compound & space group & case & functional & remark & result & measured \\
\hline
Zn$_3$Cd$_3$SeTe$_5$ & P2/m, No. 10 & at 3 GPa & DFT-HSE06 & - & calculated band gap 0.00 eV & - \\
Ruddlesden–Popper Ru$_2$Sr$_3$O$_7$ & I4/mmm, No. 139 & -2.4% biaxial strain in the (001) plane & DFT-PBEsol & - & density of states within about 0.4 eV of the Fermi level 0.522 states/eV per atom; spin polarisation near the Fermi level 4.19 %; largest spin moment on one atom 0.444 μB & - \\
hcp Ni & - & -3% biaxial strain in the (10-10) plane & DFT-PBEsol & without LO-TO splitting & top optical phonon 340 cm-1 & - \\
Ni$_4$PtWSi$_6$ & P4mm, No. 99 & - & SevenNet-l3i5 (machine-learned potential) & - & volume 12.8 Å³/atom & - \\
ordered Mg$_{0.2}$Hg$_{0.4}$Zn$_{0.4}$Se & C222$_1$, No. 20 & - & DFT-PBEsol & - & calculated band gap 0.25 eV & - \\
SnSc$_4$Sb$_2$Se & I-42m, No. 121 & - & MACE-MPA-0 (machine-learned potential) & - & volume 34.4 Å³/atom & - \\
BiIn2SbTe6 & Cm & - & DFT (LDA) & - & density of states within about 0.2 eV of the Fermi level 0.143 states/eV per atom & - \\
ordered YTa$_{0.5}$Nb$_{0.5}$Sn & P-4m2, No. 115 & - & PBEsol+DMFT & - & largest lasting moment of a d shell in the paramagnet 0.081 μB; largest instantaneous moment of a d shell 1.730 μB; mass enhancement of the quasiparticles 1.022 & - \\
VGe$_2$ & P6$_2$22, No. 180 & - & PBEsol+DMFT & - & largest lasting moment of a d shell in the paramagnet 0.308 μB; largest instantaneous moment of a d shell 1.910 μB; mass enhancement of the quasiparticles 1.306 & - \\
Al$_3$Mn & P4$_2$/mnm, No. 136 & -0.8% biaxial strain in the (001) plane & DFT-PBEsol & - & volume 15.8 Å³/atom & - \\
CrBaS$_2$ & P4/nmm, No. 129 & spins up-down-up-down & AM05 & - & net moment 0.00 μB/atom & - \\
TaPt6Sn & P4/mmm & - & optB88-vdW & - & calculated band gap 0.00 eV & - \\
Al$_5$NiPdSr & Imm2, No. 44 & - & DFT-HSE06 & - & bulk modulus 82 GPa & - \\
BaSrLaTaO6 & Cm & -3% uniaxial strain along [001] & DFT-r2SCAN & - & mean electron mass 0.84 m_e & - \\
VMnFeIn & F-43m & on the lattice of VMnFeAl & PBEsol+DMFT & - & calculated band gap 0.00 eV & - \\
Hg$_3$Ir$_4$Si & I4/mmm, No. 139 & - & r²SCAN+SOC & - & volume 16.0 Å³/atom & - \\
Sn2Si2SbPAs2 & C2 & - & DFT-PBEsol & - & energy of formation 0.10 eV/atom & - \\
NiErAs & F-43m, No. 216 & - & DFT-PBEsol & without LO-TO splitting & top optical phonon 181 cm-1 & - \\
Pt$_7$Si & Fm-3m, No. 225 & - & DFT-r2SCAN & - & density 19.25 g/cm³; mean distance to the nearest neighbour 2.770 Å; lattice constant a 7.834 Å; mean distance from the Si site to its 12 nearest neighbours 2.770 Å & - \\
CoNiAgCu & Pmm2 & -1% uniaxial strain along [001] & MACE-MPA-0 (machine-learned potential) & - & energy relative to the unstrained cell 0.637 meV/atom; uniaxial stress, positive in tension -1.575 GPa & - \\
CO$_2$ & Fm-3m, No. 225 & at 4 GPa & DFT (LDA) & - & volume 6.9 Å³/atom & CO2 (Pa-3) at ambient pressure: volume 14.82 Å³/atom (150 K, diffraction) \\
TaSn$_2$VTe$_7$Se & Pm, No. 6 & - & DFT (LDA) & - & density of states within about 0.4 eV of the Fermi level 0.537 states/eV per atom & - \\
Sc4P2SbAsO16 & Immm & +1.2% uniaxial strain along [010] & DFT-PBEsol & - & onset of strong absorption (10 per μm) 4.465 eV; reflectance at 589 nm 15.36 %; refractive index at 589 nm 2.286; extinction coefficient at 589 nm 0.076; refractive index at 193 nm 2.285; extinction coefficient at 193 nm 0.841 & - \\
C$_{12}$H$_{10}$P$_2$Te$_2$ & P1, No. 1 & - & rVV10 & doubtful: it relaxed to a cell whose proportions differ from the given one's by over 8% & hole mass (harmonic mean over directions) 0.967 m_e & - \\
Mn$_2$SrN$_3$ & Cmcm, No. 63 & - & DFT-r2SCAN & - & volume 13.8 Å³/atom & - \\
VRu$_2$O$_6$ & P-42$_1$m, No. 113 & - & DFT-PBEsol & - & bulk modulus 277 GPa & - \\
SnTiMg$_4$O$_8$ & P-1, No. 2 & -1.5% biaxial strain in the (001) plane & DFT-r2SCAN & - & volume 11.9 Å³/atom & - \\
V$_2$CO & P6$_3$/mmc, No. 194 & +2.4% shear strain between [0001] and [1-100] & r²SCAN+D3(BJ) & - & density of states within about 0.2 eV of the Fermi level 0.550 states/eV per atom; energy relative to the unstrained cell 1.780 meV/atom; shear stress 2.621 GPa & - \\
CoIr$_3$ & I4/mmm, No. 139 & - & PBEsol+SOC & - & net moment 0.25 μB/atom & - \\
C7H5IO2 & P21 & - & DFT (LDA) & - & hole mass (harmonic mean over directions) 2.130 m_e & - \\
HfTe2 & P63mc & - & r²SCAN+D3(BJ) & - & elastic constant C33 34.26 GPa; elastic constant C44 8.45 GPa; Poisson's ratio (Hill average) 0.232 & - \\
CrRh4NiAl2 & P4/mmm & - & BEEF-vdW & - & volume 13.6 Å³/atom & - \\